Calculated properties

Q: What does PBE give for the (100) facet of MgZnO$_2$ (Pmn2$_1$, No. 31) (film thickness 6.6 Å)?
A: The E$_{vac}$ − E$_{CBM}$ is 3.6 eV.

Task: estimate the SevenNet-0 (machine-learned potential) result for titanium(IV) oxide(B).
Answer: volume 12 Å³/atom
Experiment gives TiO2 (P42/mnm) a volume of 10.41 Å³/atom (diffraction).

Task: estimate the HSEsol result for the (10$\bar{1}$0) facet of 2H-gallium(III) antimonide (film thickness 14.9 Å).
Answer: E$_{vac}$ − E$_{CBM}$ 3.9 eV
Experiment gives GaSb (cubic, F-43m) an electron affinity of 4.06 eV (300 K).

Q: What does PBEsol give for the (010) surface of Ge3SSeTe (Cm) (7.9 Å film)?
A: The nearest-neighbor distance averaged over all atoms is 2.547 Å, the z$_{max}$ − z$_{min}$ of the slab's atomic positions is 6.391 Å and the minimum distance between any two atoms is 2.432 Å.

Task: estimate the LDA result for a 2D slab of rhombohedral germanium(II) selenide (2-layer stack) (remark: doubtful).
Answer: E$_{vac}$ − E$_{CBM}$ 4.6 eV
In the lab, GeSe (Pnma) shows an electron affinity of 4.27 eV (ionisation energy less the band gap).

Q: What does AM05 give for CoPt$_2$NiSi$_4$ (Pm, No. 6)?
A: The N(E) within ~0.4 eV of E$_F$ is 0.268 states/eV per atom.

Q: What does PBEsol+D3 give for a 2D slab of BiSb$_3$Te$_6$ (Pm, No. 6) (1-layer)?
A: The E$_{vac}$ − E$_{CBM}$ is 4.3 eV.

Q: What does MACE-MPA-0+D3(BJ) (machine-learned potential) give for AlBNAs (P$\bar{6}$m2, No. 187) (remark: doubtful: it relaxed to a cell whose proportions differ from the given one's by over 8%)?
A: The volume is 14 Å³/atom.

Task: estimate the r2SCAN result for Ba3SrTa2O9 (P-3m1).
Answer: mass density 7.136 g cm⁻³, nearest-neighbor distance averaged over all atoms 2.186 Å, a-axis lattice constant 5.968 Å, unit-cell edge length c 7.586 Å and average distance from Ta to its 3 nearest neighbors 1.907 Å
In the lab, it shows a = 5.95, c = 7.47 Å (powder).

Task: estimate the optB88-vdW result for the (001) surface of InScO3 (C2/m) (13.1 Å film).
Answer: calculated band gap 2.8 eV

Task: estimate the PBEsol result for the (110) surface of WMoN (Imma) (7.4 Å film).
Answer: nearest-neighbor distance averaged over all atoms 2.018 Å, z$_{max}$ − z$_{min}$ of the slab's atomic positions 6.368 Å and minimum distance between any two atoms 1.897 Å

Q: What does revPBE+D3 give for a 2D slab of α-tin(II) oxide (2-layer stack)?
A: The ionisation energy is 4.2 eV.
Measurements on SnO (P4/nmm) find an ionisation energy of 4.65 eV (film, p-type, measured in air, photoelectron spectroscopy in air).

Q: What does r2SCAN give for a sheet of Mo3NbV2S12?
A: The work function Φ is 6.1 eV.

Task: estimate the PBE result for the (10$\bar{1}$0) facet of Li$_5$Al$_4$ (P$\bar{3}$m1, No. 164) (film thickness 3.8 Å).
Answer: work function Φ 2.0 eV

Q: What does r2SCAN give for CoNiB (Ima2)?
A: The net spin moment is 0.5 μB per atom.

Q: What does SCAN give for a neutral N interstitial in Al3InN4 (P-43m) (32-atom cell)?
A: The net spin magnetisation per cell is 1 μ_B and the largest atomic spin magnetic moment is 0.318 μ_B.